| formula | symmetry | theory | volume [Å³ per atom] | measured |
|---|---|---|---|---|
| Ca36 H1 N11 Te18 | C2 | r²SCAN | 25.1 | - |
| cesium manganese sulfide Cs<sub>4</sub>Mn<sub>15</sub>S<sub>21</sub> | C2/m | r²SCAN | 20.7 | - |
| Ga1 Ge1 S1 | R-3m | optB86b-vdW | 22.6 | - |
| BeSnP2 | I-42d | r2SCAN+rVV10 | 19.7 | - |
| intermetallic LaCuBi<sub>2</sub> | P4/nmm | r2SCAN+rVV10 | 26.4 | - |
| Ba1 Hf1 O9 Si3 | P-6c2 | r²SCAN | 14.2 | volume = 14.20 Å³/atom (diffraction) |
| zirconium nitride Zr<sub>3</sub>N<sub>4</sub> | Cmmm | r²SCAN | 13.5 | Zr3N4 (I-43d): volume = 10.94 Å³/atom (diffraction) |
| K4Na14Ba9O18 | P4mm | r2SCAN+rVV10 | 17.2 | - |
| Y3NiBi3 | I-4m2 | r²SCAN | 27.8 | - |
| barium ruthenium antimonide BaRu<sub>2</sub>Sb<sub>2</sub> | I4/mmm | r²SCAN | 24.6 | - |
| lead zirconium nitride PbZr<sub>2</sub>N<sub>2</sub> | P4/nmm | r²SCAN | 16.6 | - |
| sodium titanium sulfide NaTiS<sub>4</sub> | C2/c | r2SCAN+rVV10 | 22.9 | - |
| yttrium gallium telluride Y<sub>4</sub>GaTe<sub>3</sub> | P2/c | r²SCAN | 28.9 | - |
| TaCo2Zn | Fm-3m | r²SCAN | 12.9 | - |
| yttrium magnesium silicide Y<sub>2</sub>Mg<sub>11</sub>Si | P4/nmm | GGA-PBEsol | 22.9 | - |
| Cs1 Si2 Ta8 Te8 | P422 | r2SCAN+rVV10 | 27.3 | - |